Calculated properties

| Crystal | Space group | Case | Theory | Remark | Result | experimental value |
|---|---|---|---|---|---|---|
| lonsdaleite Si | - | +0.75% shear strain between [11-20] and [0001] | PET-OMAD-S (machine-learned potential) | - | strain energy per atom 0.149 meV per atom; τ 0.311 GPa | - |
| ordered Si0.5Ge0.1Sn0.4 | R3m | - | PET-MAD-S 1.6 (machine-learned potential) | - | cell volume per atom 26.1 A^3/atom | - |
| CuAuAgIn intermetallic | Pmm2 | - | PBEsol | doubtful | n at 589 nm 1.205; n at 193 nm 1.213 | - |
| Pd7Ag intermetallic | Fm-3m | - | LDA+SOC | - | isotropic Poisson ratio (VRH) 0.371; longitudinal sound speed in the polycrystalline material 4.895 km/s; vt (polycrystal) 2.216 km/s; θD from the mean sound velocity 306.1 K | - |
| ordered In0.8Al0.2As0.1P0.1Sb0.8 | C222 | - | r²SCAN | - | lattice constant a 6.368 Å; lattice parameter b 31.86 Å; c lattice constant 6.368 Å; density 5.277 g/cm3; mean NN distance 2.723 Å | - |
| cobalt germanide (Co2Ge) | Pnma | +0.8% uniaxial strain along [010] | PBEsol | - | lattice constant a 4.944 Å; lattice parameter b 3.800 Å; c lattice constant 7.107 Å; density 9.477 g/cm3; mean NN distance 2.347 Å; shortest Ge–neighbor distance in the first coordination shell 2.328 Å | Co2Ge (orthorhombic Co2Si-type, Pnma): a = 5.02, b = 3.82, c = 7.26 Å (XRD, on the paper's own axes); unstrained Co2Ge (hexagonal, P63/mmc): density = 8.91 g/cm³ |
| Li6Cu2In intermetallic | Immm | - | PBEsol | - | cell volume per atom 15.1 A^3/atom | - |
| Sr4Ni3PdIn4 intermetallic | Pm | +2% biaxial strain in the (010) plane, other dimensions held | r²SCAN | - | average DOS within approximately ±0.4 eV of the Fermi level 0.622 states/eV per atom; average in-plane stress (tensile positive) 2.085 GPa | - |